DFT results

PBEsol predicts that K₂Na₂SnO₄ (potassium sodium tin oxide) (#12) has a lowest optical phonon at the zone centre (negative if imaginary) of 112.3 cm⁻¹.
r²SCAN+D3(BJ) gives Zr₃Cu₄Si₂ (zirconium copper silicide) (#189) a density of states within about 0.2 eV of the Fermi level of 0.344 states/eV per atom.
HSE06 predicts that Gd₃RbNa₂S₆ (gadolinium rubidium sodium sulfide) (#12) (remark: doubtful: the k-points may have missed a band edge, or a crossing of bands) has a theoretical band gap of 3.19 eV.
r2SCAN gives scheelite strontium tungsten oxide a lattice constant a of 5.431 Å, a lattice constant c of 11.93 Å, a density of 6.330 g/cm³, a mean distance to the nearest neighbour of 1.918 Å, a shortest distance from W to its first shell of neighbours of 1.786 Å and a longest distance from W to its first shell of neighbours of 1.786 Å. Measurements on it find a = 5.4, c = 11.91 Å (scheelite type) and a density of 6.35 g/cm³ (scheelite, calculated from X-ray cell).
MACE-MPA-0+D3(BJ) (machine-learned potential) gives BaSr₂Zr₃O₉ (barium strontium zirconium oxide) (#123) (remark: without LO-TO splitting) a top optical phonon of 812 cm-1.
HSE06 predicts that Ag2CdGeSe3Te (Cm) (-0.8% biaxial strain in the (010) plane) has a volume of 27.8 Å³/atom.
HSE06 predicts that RbCd₂BO₃Cl₂ (#155) has an energy of formation of -1.79 eV/atom.
HISS gives intermetallic Sr₅CaMg₂Ag₄ (#139) a theoretical band gap of 0.00 eV.
r2SCAN predicts that Ca4Cd (I4/m) has a lowest optical phonon at the zone centre (negative if imaginary) of 82.99 cm⁻¹.
HISS predicts that WVMo₂S₈ (tungsten vanadium molybdenum sulfide) (#187) has a largest spin moment on one atom of 1.146 μB.
SCAN+rVV10 predicts that SiGeO4 (I41md) (remark: doubtful: it includes the strain energy of another functional's geometry) has an energy of formation of -2.45 eV/atom.
r2SCAN predicts that Cd3Zn2Al (Cmmm) (remark: without LO-TO splitting) has a top optical phonon of 163 cm-1.
revTPSS gives Ba₂ZnH₆ (barium zinc hydride) (#164) a hole mass (harmonic mean over directions) of 0.606 m_e.
HSE06 predicts that BaCaMo₂O₈ (barium calcium molybdenum oxide) (#82) (remark: doubtful: it includes the strain energy of another functional's geometry) has an energy of mixing from CaMoO4 and BaMoO4 in the I41/a structure of 33.01 meV/atom.
SevenNet-0 (machine-learned potential) gives WTiMo₂C₄ (tungsten titanium molybdenum carbide) (#25) an energy of formation of -0.23 eV/atom.
OFR2 predicts that intermetallic Ta₃Pt₂ (#69) has a theoretical band gap of 0.00 eV.
optB88-vdW gives Zr2V3Ir (R-3m) a density of states within about 0.2 eV of the Fermi level of 0.738 states/eV per atom.
r2SCAN gives RaSrPd₂O₆ (radium strontium palladium oxide) (#156) a mean electronic relative permittivity of 5.207 and a long-wavelength refractive index (mean over directions) of 2.282.
r2SCAN predicts that anhydrous calcium sulfate (#141) has a volume of 12.4 Å³/atom. Experiment gives CaSO4 (Cmcm) a volume of 12.72 Å³/atom (diffraction).
DD-r²SCANH gives Na4GaCl5 (C2/m) a theoretical band gap of 6.14 eV.
r2SCAN predicts that NaTlSe₂S (#8) has a lattice constant a of 8.955 Å, a lattice constant b of 7.409 Å, a lattice constant c of 4.529 Å, a density of 4.871 g/cm³, a mean distance to the nearest neighbour of 2.570 Å and a β of the conventional cell of 108.8 °.
PBEsol gives intermetallic Hg₇Cu (#69) a density of states within about 0.2 eV of the Fermi level of 0.329 states/eV per atom.
PBE0 gives In2O3 (C2/m) (+1.5% uniaxial strain along [100]) a theoretical band gap of 2.75 eV. In the lab, unstrained In2O3 (Ia-3) shows a band gap of 2.6 eV (298 K, indirect).
optB86b-vdW predicts that intermetallic CoAg₇ (#139) (remark: not the ground state) has a theoretical band gap of 0.00 eV.
EAM (force field) gives intermetallic TaAg₂Cu₃ (#99) (16 GPa) (remark: doubtful: it relaxed to a cell whose proportions differ from the given one's by over 8%) a volume of 13.3 Å³/atom.
HISS predicts that fluorite-type cobalt disilicide (#225) has a density of states within about 0.2 eV of the Fermi level of 0.241 states/eV per atom and a mean Fermi velocity of 10.45 10⁵ m/s.
PET-OMAD-S (machine-learned potential) gives TaNb2W2Ru (Cmmm) a shear modulus (Hill average) of 67.51 GPa, a Young's modulus (Hill average) of 184.3 GPa, a Poisson's ratio (Hill average) of 0.365, a longitudinal speed of sound in a polycrystal of 4.712 km/s, a transverse speed of sound in a polycrystal of 2.172 km/s and an elastic Debye temperature of 288.1 K.
r2SCAN gives intermetallic MgSc₂Pd₃ (#123) (10 GPa) a volume of 16.0 Å³/atom.
PBEsol gives intermetallic LiHfCu₄ (#216) an energy of formation of -0.10 eV/atom.
r2SCAN predicts that K₂Sn₂Se₅O (#1) (remark: without LO-TO splitting) has a top optical phonon of 565 cm-1.
HSE06 gives ZrNbAlC (zirconium niobium aluminum carbide) (#187) (remark: without LO-TO splitting) a top optical phonon of 622 cm-1.
HSE06 gives disilicon dinitride oxide (#36) ([001]–[100] shear strain: +1.12%) a theoretical band gap of 6.58 eV.